Simulation summary

KLuRuH6 (space group F-43m)
functional: r2SCAN+D3(BJ)-ATM
remark: without LO-TO splitting
highest phonon wavenumber at q = 0 (without LO–TO splitting): 1844 1/cm

Ba<sub>2</sub>CaSiO<sub>5</sub> (space group No. 111)
functional: TM
heat of formation: -2.9 eV per atom

Ti2As (space group P-62m)
functional: DFT-PBEsol
heat of formation: -0.9 eV per atom

B<sub>4</sub>AsN<sub>3</sub> (space group No. 215)
functional: rev-vdW-DF2
volume per atom: 8 A^3/atom

MgCdSeS (space group Pc)
functional: DFT (r2SCAN)
volume per atom: 25 A^3/atom

Na<sub>2</sub>GaAlO<sub>4</sub> (space group No. 82)
functional: DFT (LDA)
remark: doubtful
directionally averaged hole effective mass (harmonic mean): 2.890 mₑ

Cs3AgAuI (space group I4/mmm)
functional: DFT (r2SCAN)
volume per atom: 44 A^3/atom

hexagonal diamond silicon (space group No. 194)
functional: DFT-PBEsol
volume per atom: 20 A^3/atom
observed: Si (Fd-3m): volume = 20.02 Å³/atom (298 K, diffraction)

RbK3S2 (space group P-4m2)
functional: MACE-MPA-0 (machine-learned potential)
shear modulus (VRH average): 9.02 GPa
isotropic Young's modulus in the Voigt–Reuss–Hill (VRH) scheme: 22.88 GPa
elastic stiffness c11: 27.96 GPa
elastic stiffness c12: 13.34 GPa
elastic stiffness c13: 7.95 GPa
elastic stiffness c33: 33.53 GPa

KNaMg<sub>2</sub>Si<sub>4</sub>O<sub>10</sub>F<sub>2</sub> (space group No. 12), -1.5% uniaxial deformation along [100]
functional: hybrid DFT (HSE06)
calculated min. direct gap: 7.282 eV

YAgSSe (space group No. 35)
functional: DFT (r2SCAN)
unit-cell edge length a: 9.186 Å
lattice constant b: 9.683 Å
c lattice constant: 4.173 Å
density: 5.508 g/cc
nearest-neighbor distance averaged over all atoms: 2.681 Å
shortest bond length from Ag to its first coordination sphere: 2.636 Å

HgZn4Se4Te (space group Imm2)
functional: DFT-PBEsol
directionally averaged hole effective mass (harmonic mean): 0.137 mₑ
shear modulus (VRH average): 23.95 GPa
isotropic Young's modulus in the Voigt–Reuss–Hill (VRH) scheme: 63.26 GPa
polycrystalline Poisson's ratio ν (Hill average): 0.320
longitudinal sound speed in the polycrystalline material: 3.854 km s⁻¹

CuAlC<sub>4</sub>N<sub>4</sub> (space group No. 215)
functional: SevenNet-0 (machine-learned potential)
heat of formation: 0.2 eV per atom

BaSrGa<sub>2</sub>Si<sub>2</sub> (space group No. 99)
functional: DFT-PBEsol
softest optical mode frequency at q = 0 (negative if unstable): 52.93 1/cm
300 K lattice-scattering resistivity in the basal plane: 30.86 μΩ-cm
phonon-limited resistivity along the c axis at 300 K: 274.6 μΩ-cm
λ: 0.783
electronic MFP λ<sub>e</sub> (T = 300 K): 3.980 nm

Ca<sub>2</sub>NiP (space group No. 38)
functional: DFT (LDA)
heat of formation: -0.8 eV per atom

Li<sub>2</sub>H<sub>6</sub>PtO<sub>6</sub> (space group No. 147)
functional: DFT (r2SCAN)
remark: doubtful: it includes the strain energy of another functional's geometry
heat of formation: -1.2 eV per atom

MgCd<sub>3</sub>Te<sub>4</sub> (space group No. 25)
functional: DFT (r2SCAN)
volume per atom: 35 A^3/atom

Na<sub>4</sub>AuIBrCl (space group No. 10), +1.6% uniaxial deformation along [001]
functional: hybrid DFT (HSE06)
calculated bandgap: 2.8 eV

Fe6AlGe (space group P4/mmm)
functional: DFT (r2SCAN)
remark: without LO-TO splitting
highest phonon wavenumber at q = 0 (without LO–TO splitting): 358 1/cm

strontium hexafluorosilicate (space group No. 225)
functional: AFQMC
cohesive energy: 5.200 eV per atom

Mn<sub>2</sub>AsPSe<sub>8</sub> (space group No. 2)
functional: HSEsol
net magnetization: 0.4 Bohr magnetons per atom

Au<sub>2</sub>CuPSe<sub>4</sub> (space group No. 82)
functional: MS-PBEl
volume per atom: 23 A^3/atom

FeNbF<sub>6</sub> (space group No. 225), -1% biaxial strain parallel to (001)
functional: PBEsol+SOC
density of electronic states g(E) within roughly 0.2 eV on either side of the Fermi level: 0.580 states/eV per atom
largest on-site spin moment: 3.572 μB
maximum on-site orbital magnetic moment (absolute value): 0.100 μB

Ga<sub>3</sub>BP<sub>4</sub> (space group No. 8)
functional: DFT (LDA)
empirically estimated Vickers hardness: 9.463 GPa
longitudinal sound speed in the polycrystalline material: 6.800 km s⁻¹
S-wave velocity of the polycrystalline material: 3.940 km s⁻¹
Θ<sub>D</sub> (elastic): 499.7 K

TaNiGe (space group No. 62)
functional: DFT (LDA)
density of electronic states g(E) within roughly 0.4 eV on either side of the Fermi level: 0.525 states/eV per atom

Sc<sub>4</sub>BiSb<sub>3</sub>Se<sub>4</sub> (space group No. 107)
functional: OFR2
density of electronic states g(E) within roughly 0.4 eV on either side of the Fermi level: 0.446 states/eV per atom

Y<sub>6</sub>BiO<sub>12</sub> (space group No. 148)
functional: DFT (r2SCAN)
volume per atom: 14 A^3/atom

Cd<sub>2</sub>Zn<sub>3</sub>S<sub>2</sub>Se<sub>3</sub> (space group No. 160)
functional: DFT (LDA)
heat of formation: -0.6 eV per atom

Sc<sub>2</sub>SeTe (space group No. 160)
functional: DFT-PBEsol
density of electronic states g(E) within roughly 0.2 eV on either side of the Fermi level: 0.674 states/eV per atom
average band velocity magnitude at E<sub>F</sub>: 2.911 10⁵ m/s
shear modulus (VRH average): 44.07 GPa
isotropic Young's modulus in the Voigt–Reuss–Hill (VRH) scheme: 111.4 GPa
elastic stiffness c11: 123.9 GPa
elastic stiffness c12: 39.86 GPa

MgHfIrGa (space group No. 216)
functional: r2SCAN-L
density of electronic states g(E) within roughly 0.2 eV on either side of the Fermi level: 0.431 states/eV per atom
average band velocity magnitude at E<sub>F</sub>: 4.663 10⁵ m/s

RbSi (space group P3m1)
functional: vdW-DF
density of electronic states g(E) within roughly 0.2 eV on either side of the Fermi level: 0.391 states/eV per atom

Ag3NbSe4 (space group P-43m)
functional: rMS-RPBEl
heat of formation: -0.4 eV per atom